First-principles data

PBE run on intermetallic NiFe in Pm-3m finished: formation enthalpy = 0.1 eV atom⁻¹
r²SCAN run on tantalum vanadium carbide (Ta2VC3) in Immm, -2.4% (001) biaxial strain finished: cell parameter a = 3.025 Å, lattice constant b = 4.282 Å, c = 9.443 Å, theoretical density = 12.19 g/cm3, average nearest-neighbor distance ⟨d_NN⟩ = 2.141 Å, shortest V–neighbor distance in the first coordination shell = 2.141 Å
r²SCAN run on anatase titania, -1% (100) biaxial strain finished: lowest zone-center optical phonon frequency (negative if imaginary) = 131.0 1/cm
PET-OMAD-S (machine-learned potential) run on W2ReO9 in Cmmm finished: cell volume per atom = 15 Å^3/atom
PBEsol run on V2W2CN3 in Pmm2, (001) plane strained biaxially by +2%, remaining dimensions unchanged finished: average nearest-neighbor distance ⟨d_NN⟩ = 2.129 Å, shortest W–neighbor distance in the first coordination shell = 2.110 Å, largest W–ligand distance in the first coordination shell = 2.181 Å
GFN1-xTB (tight binding) run on Ga3AlN4 in P3m1, +1% biaxial strain in the (0001) plane finished: strain energy = 1.675 meV per atom, average in-plane stress (tensile positive) = 2.045 GPa
PBEsol run on intermetallic MgMn6Sn6 in P6/mmm, +2% (0001) biaxial strain finished: mean density of states in a window of roughly ±0.4 eV centred on E_F = 0.620 states/eV per atom, spin polarization near the Fermi level = -30.30 %, largest on-site spin moment = 2.316 μ_B, strain energy = 10.21 meV per atom, average in-plane stress (tensile positive) = 4.805 GPa [experiment: unstrained MgMn6Sn6 (P6/mmm): ordered moment 2.32 μB (powder, for Mn, 2 K, neutron diffraction)]
PET-MAD-S 1.6 (machine-learned potential) run on gold tin sulfide (Au2SnS3) in Imm2 finished: formation enthalpy = -0.1 eV atom⁻¹
PBEsol run on magnesium copper aluminum oxide (MgCuAl4O8) in F-43m finished: formation enthalpy = -2.7 eV atom⁻¹
PBE run on rock-salt tantalum monocarbide in Fm-3m finished: mean density of states in a window of roughly ±0.2 eV centred on E_F = 0.312 states/eV per atom, ⟨v_F⟩ = 9.639 10⁵ m/s
r²SCAN run on ordered Mo0.5W0.5N in P3m1, +1% (10-10) biaxial strain finished: calculated band gap = 0.0 eV
PET-OMat-S (machine-learned potential) run on intermetallic Co3Al5 in Pm, +2% (001) biaxial strain finished: strain energy = 8.577 meV per atom, average in-plane stress (tensile positive) = 5.054 GPa
HSE06@PBE run on Ge4SSe2Te in Pm, sheared by +3.38% between the [100] and [010] axes finished: calculated min. direct gap = 1.080 eV
PBEsol run on CuRhO2 in R-3m, at 6 GPa finished: cell volume per atom = 10 Å^3/atom [experiment: CuRhO2 (R-3m) at ambient pressure: volume 11.71 Å³/atom (diffraction)]
PBEsol run on lead germanide (Pb2Ge) in Fm-3m finished: cell volume per atom = 30 Å^3/atom
PET-OMAD-S (machine-learned potential) run on Pb5ZnS5Se in P2 (remark: without LO-TO splitting) finished: highest Γ-point phonon frequency = 255 1/cm